DFT results

In the lab, EuAgSb (P63/mmc) shows a bulk modulus of 48.9 GPa (hexagonal, Ag site fully occupied, ceramic, ultrasonic sound velocities). According to r2SCAN+rVV10, EuAgSb in No. 194 has a compression modulus of 52 GPa.

At the r2SCAN level, CrPd4 in No. 87 shows a compression modulus of 171 GPa.

At the r2SCAN level, Y5Ru2 in C2/c shows a compression modulus of 62 GPa.

When MgO (phase not stated) is measured, the bulk modulus is 156 GPa (isothermal, Murnaghan fit to 94.1 GPa, diamond anvil compression). At the r2SCAN level, MgO in Ibam shows a compression modulus of 128 GPa.

According to r2SCAN, PtCuAu2 in No. 99 has a compression modulus of 180 GPa.

According to r2SCAN, TbNiGe in No. 62 has a compression modulus of 111 GPa.

According to r2SCAN, NbGeSb in No. 129 has a compression modulus of 132 GPa.

At the r2SCAN level, ScHfP2 in No. 166 shows a compression modulus of 125 GPa.

At the r2SCAN level, Y3CP in Cmcm shows a compression modulus of 91 GPa.

According to r2SCAN, SrAuZn2Si in No. 107 has a compression modulus of 78 GPa.

At the r2SCAN level, Mn2FePt9 in P4/mmm shows a compression modulus of 235 GPa.

According to r2SCAN, CaAl2Ge2O8 in No. 147 has a compression modulus of 100 GPa.

At the r2SCAN level, Cu4ZnAl in No. 12 shows a compression modulus of 145 GPa.

At the r2SCAN level, CrPd2Pt in No. 123 shows a compression modulus of 188 GPa.

According to r2SCAN+U, Sr2DyMoO6 in No. 14 has a compression modulus of 146 GPa.

According to r2SCAN, Na2BeSiO4 in P21/c has a compression modulus of 94 GPa.

At the r2SCAN+U level, BaMn(SO4)2 in No. 148 shows a compression modulus of 58 GPa.

According to r2SCAN, BaPt5Ga2 in No. 71 has a compression modulus of 139 GPa.

According to r2SCAN, Sc8GeAs3Se4 in No. 166 has a compression modulus of 86 GPa.

At the r2SCAN level, ordered SrRh2Sn0.5Ge1.5 in No. 115 shows a compression modulus of 113 GPa.

According to r2SCAN, YMo2 in Fd-3m has a compression modulus of 147 GPa.

According to r2SCAN, Y2Pt3AgGa4 in P-4m2 has a compression modulus of 128 GPa.

According to r2SCAN+rVV10, Ba6Pd2Cu in C2/m has a compression modulus of 13 GPa.

At the r2SCAN level, Sr2Zn5Si3 in No. 99 shows a compression modulus of 70 GPa.